DFT results

Task: estimate the MACE-MPA-0+D3(BJ) (machine-learned potential) result for NaLiNb2Se6 (R3) (remark: doubtful: the cell is unstable against strain in DFT).
Answer: shear modulus (Hill average) 5.60 GPa, Young's modulus (Hill average) 16.11 GPa, elastic constant C11 60.87 GPa, elastic constant C12 33.23 GPa, elastic constant C13 33.25 GPa and elastic constant C33 65.80 GPa

Task: estimate the DFT (LDA) result for CsYCdSe3 (Cmcm).
Answer: hole mass (harmonic mean over directions) 0.412 m_e

Task: estimate the PET-OMat-S (machine-learned potential) result for Ti2TaMoCo8 (P3m1).
Answer: lowest optical phonon at the zone centre (negative if imaginary) 41.90 cm⁻¹

Task: estimate the PET-MAD-S 1.6 (machine-learned potential) result for SrHfS3 (P3m1).
Answer: lowest optical phonon at the zone centre (negative if imaginary) 79.92 cm⁻¹

Q: What does DFT-PBE give for TiMoS4 (P-6m2) (in the unit cell of WMoS4) (remark: doubtful)?
A: The density of states within about 0.2 eV of the Fermi level is 0.143 states/eV per atom.

Q: What does DFT-PBE give for rhombohedral scandium fluoride (R-3c) (in the unit cell of InF3)?
A: The mean distance to the nearest neighbour is 2.037 Å and the mean distance from the Sc site to its 6 nearest neighbours is 2.037 Å.

Q: What does DFT-PBEsol give for α-lithium oxide (under biaxial strain of -0.8% in the (111) plane)?
A: The static dielectric constant is 7.1.
Experiment gives unstrained Li2O (Fm-3m) a static permittivity of 8.1 (single crystal, 298 K).

Task: estimate the DFT-PBE result for GaAlN2 (R3m) (in the unit cell of InAlN2).
Answer: mean distance to the nearest neighbour 2.029 Å and mean distance from the Ga site to its 4 nearest neighbours 2.076 Å

Q: What does DFT-PBE give for SiGe (Pm) (+0.8% [010] uniaxial strain)?
A: The energy relative to the unstrained cell is 0.551 meV/atom and the uniaxial stress, positive in tension is 1.085 GPa.

Task: estimate the PBE+D3(BJ) result for Sc2CuS3Se (P-6m2) (-0.75% [11-20] uniaxial strain).
Answer: net magnetic moment 0.05 μB per atom

Q: What does DFT-PBE give for KBiZr2O6 (C2/m) (under biaxial strain of -0.75% in the (010) plane)?
A: The hole mass (harmonic mean over directions) is 0.743 m_e, the energy relative to the unstrained cell is 0.990 meV/atom and the mean in-plane stress, positive in tension is -1.107 GPa.

Q: What does LAK give for Pb2SnGe (P-4m2) (-1% uniaxial strain along [110])?
A: The density of states within about 0.2 eV of the Fermi level is 0.203 states/eV per atom, the mean Fermi velocity is 6.349 10⁵ m/s, the energy relative to the unstrained cell is 0.277 meV/atom and the uniaxial stress, positive in tension is -0.257 GPa.

Q: What does MACE-MPA-0 (machine-learned potential) give for antiperovskite Ca3PbO (remark: without LO-TO splitting)?
A: The highest zone-center phonon frequency is 250 cm⁻¹.

Task: estimate the EAM (force field) result for Ti2MoCo (P2/m).
Answer: volume 15.8 Å³ per atom

Task: estimate the DFT-PBE result for Hf4Co7Ge6 (Im-3m).
Answer: lattice constant a 7.838 Å, density 10.78 g/cm³, mean distance to the nearest neighbour 2.510 Å, shortest distance from Ge to its first shell of neighbours 2.425 Å and longest distance from Ge to its first shell of neighbours 2.491 Å

Q: What does DFT (LDA) give for simple cubic selenium?
A: The volume is 21.3 Å³ per atom.
Measurements on Se (P21/c) find a volume of 30.13 Å³/atom (diffraction).

Q: What does DFT-r2SCAN give for NbZr3Si4 (Pmmm)?
A: The volume is 17.9 Å³ per atom.

Q: What does PET-OMat-S (machine-learned potential) give for beta-platinum dioxide (under biaxial strain of -1.2% in the (001) plane)?
A: The energy relative to the unstrained cell is 3.448 meV/atom and the mean in-plane stress, positive in tension is -4.254 GPa.

Q: What does DFT-PBEsol give for Ni5Co4Pd (P4/m)?
A: The formation energy is 0.11 eV per atom.

Q: What does DFT-PBE give for wurtzite cadmium telluride (P63mc) (under biaxial strain of -1% in the (0001) plane) (remark: doubtful)?
A: The static dielectric constant is 12.2.
Experimentally, unstrained CdTe (zincblende, F-43m) has a static permittivity of 10.36 (300 K).

Task: estimate the optB86b-vdW result for Cu (Fm-3m).
Answer: density of states within about 0.2 eV of the Fermi level 0.296 states/eV per atom, mean Fermi velocity 11.08 10⁵ m/s, shear modulus (Hill average) 53.48 GPa, Young's modulus (Hill average) 143.3 GPa, Poisson's ratio (Hill average) 0.340 and longitudinal speed of sound in a polycrystal 4.937 km/s
As measured, Cu (Fm-3m) has a shear modulus of 44 GPa (fcc), a Young's modulus of 123 GPa (fcc), a Poisson's ratio of 0.33 (polycrystal, cast) and a longitudinal speed of sound of 5.01 km/s (approximate).

Task: estimate the DFT-PBE result for lanthanum diantimonide (LaSb2) (Cmce) (under biaxial strain of +2.4% in the (001) plane) (remark: doubtful).
Answer: density of states within about 0.4 eV of the Fermi level 0.426 states/eV per atom

Task: estimate the rSCAN result for a sheet of In2PBr.
Answer: ionization potential 5.74 eV

Task: estimate the optB88-vdW result for PtAgCuAl (Pmmm) (+0.8% uniaxial strain along [010]).
Answer: density of states within about 0.2 eV of the Fermi level 0.367 states/eV per atom, mean Fermi velocity 7.371 10⁵ m/s, energy relative to the unstrained cell 0.183 meV/atom and uniaxial stress, positive in tension 0.469 GPa

Q: What does PET-OMAD-S (machine-learned potential) give for AuSn8Sb (C222) (under biaxial strain of +0.75% in the (001) plane)?
A: The volume is 26.7 Å³ per atom.

Q: What does DFT-HSE06 give for Mg4SnGeSi2O12 (P1) (under biaxial strain of +2% in the (100) plane)?
A: The calculated band gap is 4.53 eV.

Task: estimate the DFT-r2SCAN result for magnesium sulfide (MgS) (Fm-3m) (in the unit cell of MgSe).
Answer: bulk modulus 41 GPa
Measurements on MgS (Fm-3m) find a bulk modulus of 78.9 GPa (powder, high-pressure equation of state).

Task: estimate the rev-vdW-DF2 result for a sheet of GeSb2SeTe3 (remark: doubtful).
Answer: electron affinity 4.14 eV

Task: estimate the DFT-PBE result for dinickel silicide (Ni2Si) (I4/mmm) (in the unit cell of Pt2Si).
Answer: density of states within about 0.2 eV of the Fermi level 0.679 states/eV per atom, mean Fermi velocity 4.621 10⁵ m/s and largest spin moment on one atom 0.000 μB

Task: estimate the DFT-r2SCAN result for ScIn2AlO6 (P-6m2).
Answer: elastic constant C33 293.4 GPa, elastic constant C44 88.01 GPa, Poisson's ratio (Hill average) 0.319, longitudinal speed of sound in a polycrystal 7.201 km/s, transverse speed of sound in a polycrystal 3.709 km/s and elastic Debye temperature 542.2 K

Task: estimate the PBE+D3(BJ) result for CdHgZnTe3 (P3m1).
Answer: formation energy -0.19 eV per atom

Task: estimate the DFT-PBE result for baddeleyite-type hafnia (under biaxial strain of +0.75% in the (001) plane).
Answer: lattice constant a 5.179 Å, lattice constant b 5.229 Å, lattice constant c 5.295 Å, density 9.901 g/cm³, mean distance to the nearest neighbour 2.091 Å and shortest distance from Hf to its first shell of neighbours 2.058 Å
As measured, HfO2 (P21/c) has a = 5.116, b = 5.172, c = 5.295 Å (on the paper's own axes). As measured, unstrained HfO2 (monoclinic, P21/c) has a density of 10050 kg/m³.